| Crystal | Symmetry | System | Theory | Remark | Result | expt. |
|---|---|---|---|---|---|---|
| Nb₃WO₈ | Pm-3m | +2.4% uniaxial strain parallel to [111] | DFT-PBEsol | - | average volume per atom 10.0 A^3/atom | - |
| CdPtH6 | R-3 | - | SevenNet-l3i5 (machine-learned potential) | - | bulk modulus K 19 GPa | - |
| CoCuCrS₄ | P222 | - | BEEF-vdW | - | net spin moment 0.29 μB/atom | - |
| Ga₃AlAs₂Sb₂ | P3m1 | - | SevenNet-0 (machine-learned potential) | - | ΔE_f -0.26 eV per atom | - |
| LaRh₂Zn₃ | P6/mmm | - | HISS | - | average volume per atom 17.6 A^3/atom | - |
| VSn | P6/mmm | - | PET-OMAD-S (machine-learned potential) | - | average volume per atom 19.1 A^3/atom | - |
| LiZn2InO4 | I-42m | - | MACE-MPA-0 (machine-learned potential) | without LO-TO splitting | highest optical phonon frequency at Γ 537 cm-1 | - |
| MnGa₂S₃O | P1 | - | DFT-HSE06 | - | calculated band-gap energy 2.99 eV | - |
| HfNbN₂ | Pmmn | - | PET-OMat-S (machine-learned potential) | without LO-TO splitting | highest optical phonon frequency at Γ 561 cm-1 | - |
| AgIrS₂ | R-3m | - | DFT-r2SCAN | - | directionally averaged hole effective mass (harmonic mean) 0.668 m₀ | - |
| CdAt2 | R-3m | - | r2SCAN+D3(BJ) | doubtful | electron effective mass m* 0.14 m₀ | - |
| Zr₂In | P6₃/mmc | - | DFT-HSE06 | - | DOS within ~0.4 eV of E_F 0.774 states/eV per atom; arithmetic mean of the Voigt and Reuss shear moduli 52.52 GPa; Young's modulus E in the Hill approximation 135.2 GPa; C11 180.3 GPa; C12 100.1 GPa; C13 45.29 GPa | - |
| Ni₂Pd₇ | Fmmm | - | MACE-MPA-0 (machine-learned potential) | - | average volume per atom 14.5 A^3/atom | - |
| Cs₂AgRhCl₆ | P-3m1 | - | DFT-PBEsol | - | ΔE_f -1.25 eV per atom | - |
| D022 TaNi₃ | I4/mmm | (001) in-plane biaxial strain of -2.4% | LDA+SOC | - | DOS within ~0.2 eV of E_F 0.364 states/eV per atom; mean magnitude of the group velocity on the Fermi surface 4.417 10⁵ m/s | - |
| rhombohedral BaTiO₃ | R3m | (0001) in-plane biaxial strain of +0.8% | DFT-HSE06 | - | calculated E_g (direct) 4.417 eV | unstrained BaTiO3 (tetragonal, P4mm): smallest direct gap = 3.05 eV (single crystal, 298 K, from k^2 extrapolation, optical absorption edge) |
| trigonal BaSi₂ | P-3m1 | (10-10) in-plane biaxial strain of -0.75% | DFT-r2SCAN | without LO-TO splitting | highest optical phonon frequency at Γ 409 cm-1 | BaSi2 (orthorhombic, Pnma): highest zone-centre phonon = 486 cm⁻¹ (film, Raman microscopy) |
| SrMoAsO₆ | P312 | - | DFT-PBEsol | - | lowest zone-centre optic mode frequency (negative when imaginary) 109.2 cm-1 | - |
| VMnGa2 | F-43m | on the lattice of VMnAl2 | DFT-PBEsol | - | net spin moment 0.00 μB/atom | - |
| SrAuAl₃ | I4mm | - | PET-OMAD-S (machine-learned potential) | - | ΔE_f -0.50 eV per atom | - |
| Mo₂SiGe | P2/m | - | PET-OMAD-S (machine-learned potential) | - | ΔE_f 0.01 eV per atom | - |
| HfAu₄Al | Cmmm | - | PET-MAD-S 1.6 (machine-learned potential) | - | bulk modulus K 139 GPa | - |
| PbSi₃Ge₄ | P3m1 | - | r2SCAN+SOC | - | calculated band-gap energy 0.00 eV | - |
| Zr2CAs | P63/mmc | - | DFT (LDA) | - | ΔE_f -1.08 eV per atom | - |